Calculated properties

Calculations on zircon-type hafnium silicate (+3% shear strain between [110] and [001]) with DFT (LDA) yield a theoretical band gap of 5.12 eV. In experiments on unstrained HfSiO4 (amorphous), the band gap is 6.0 eV. With DFT-PBEsol, we obtain for Hf2N2O (space group I4/mmm) a theoretical band gap of 1.83 eV. With DFT-r2SCAN, we obtain for NbTa2CN2 (space group Pm) (+1.5% shear strain between [100] and [010]) a theoretical band gap of 0.00 eV. With r2SCAN+SOC, we obtain for MgZnCs2I2Br4 (space group I4/mmm) a theoretical band gap of 1.64 eV. With RS-DDH, we obtain for zinc tantalate (ZnTa2O6) (space group C2/m) (on the lattice of CdTa2O6) a theoretical band gap of 6.12 eV. Measurements on unstrained ZnTa2O6 (Pbcn) find a band gap of 4.36 eV. Calculations on ZnTiGe (space group P-6m2) with LDA (VWN) yield a theoretical band gap of 0.00 eV. With B1WC, we obtain for IGZO (InGaZnO4) (space group R3m) a theoretical band gap of 2.66 eV. When InGaZnO4 (R-3m) is measured, the band gap is 3.27 eV (powder, optical gap). With DFT-HSE06, we obtain for epsilon-titanium monoxide (-2.4% biaxial strain in the (10-10) plane, other dimensions held) a theoretical band gap of 0.00 eV.